{"compound": "Ta₃Ni", "space_group": "Pm3̄n, #223", "method": "hybrid DFT (HSE06)", "bulk modulus B0 [GPa]": 215}
{"compound": "ZrPdGe2", "space_group": "P4/nmm", "method": "DFT (PBEsol)", "bulk modulus B0 [GPa]": 132}
{"compound": "TaIr₃Al₂", "space_group": "P4/mmm, #123", "method": "SevenNet-0 (machine-learned potential)", "bulk modulus B0 [GPa]": 252}
{"compound": "IrAg₂CuAl₄", "space_group": "P3m1, #156", "method": "hybrid DFT (HSE06)", "bulk modulus B0 [GPa]": 122}
{"compound": "V₂PdCu", "space_group": "P4/mmm, #123", "method": "DFT (PBEsol)", "bulk modulus B0 [GPa]": 205}
{"compound": "MoCu₂", "space_group": "C2/c, #15", "method": "EAM (force field)", "bulk modulus B0 [GPa]": 117}
{"compound": "SiGe₃S₄Se₄", "space_group": "P1, #1", "method": "HSE06+D3(BJ)", "bulk modulus B0 [GPa]": 18}
{"compound": "BaZrCo₂", "space_group": "P4/mmm, #123", "method": "hybrid DFT (HSE06)", "bulk modulus B0 [GPa]": 49}
{"compound": "Na₂InGaSe₄", "space_group": "I4̄2m, #121", "method": "DFT (PBEsol)", "bulk modulus B0 [GPa]": 35}
{"compound": "Ti₃Ta₂NbMn₃Ru₃", "space_group": "Cmm2, #35", "method": "PET-OMat-S (machine-learned potential)", "bulk modulus B0 [GPa]": 209}
{"compound": "ZnThN₂", "space_group": "Pmmn, #59", "method": "PET-OMat-S+D3(BJ) (machine-learned potential)", "bulk modulus B0 [GPa]": 105}
{"compound": "YNi2Ga4", "space_group": "I4/mmm", "method": "DFT (PBEsol)", "bulk modulus B0 [GPa]": 115}
{"compound": "GeSnSSe", "space_group": "Cm, #8", "method": "MACE-MPA-0 (machine-learned potential)", "bulk modulus B0 [GPa]": 16}
{"compound": "Sc₆Al₂CN", "space_group": "Fm3̄m, #225", "method": "DFT (PBEsol)", "bulk modulus B0 [GPa]": 112}
{"compound": "CoPt₂Pd", "space_group": "P4/mmm, #123", "method": "EAM (force field)", "bulk modulus B0 [GPa]": 252}
{"compound": "Al₈NP₇", "space_group": "P4̄m2, #115", "method": "DFT (PBEsol)", "bulk modulus B0 [GPa]": 94}
{"compound": "NaCu₃S₂", "space_group": "P3̄m1, #164", "method": "PET-OMAD-S (machine-learned potential)", "bulk modulus B0 [GPa]": 23}
{"compound": "CoIr₃Sb₄S₄", "space_group": "R3, #146", "method": "SevenNet-0 (machine-learned potential)", "bulk modulus B0 [GPa]": 118}
{"compound": "Zr₃NiCu₂Al₃", "space_group": "P6̄2m, #189", "method": "DFT (PBEsol)", "bulk modulus B0 [GPa]": 138}
{"compound": "Ga₂TeSe", "space_group": "R3m, #160", "method": "optB88-vdW", "bulk modulus B0 [GPa]": 33}
{"compound": "La₂O₃ (lanthanum oxide)", "space_group": "R3̄c, #167", "method": "PET-OMAD-S (machine-learned potential)", "bulk modulus B0 [GPa]": 69, "experimental value": "La2O3 (P-3m1): bulk modulus 113 GPa (powder, high-pressure equation of state)"}
{"compound": "Sc₂InSe", "space_group": "R3m, #160", "method": "DFT (PBEsol)", "bulk modulus B0 [GPa]": 74}
{"compound": "MgZnGeSe₂S₂", "space_group": "C2, #5", "method": "DFT (r2SCAN)", "bulk modulus B0 [GPa]": 41}
{"compound": "Be₂Mg₂SeTe₃", "space_group": "R3m, #160", "method": "PET-OMat-S (machine-learned potential)", "bulk modulus B0 [GPa]": 44}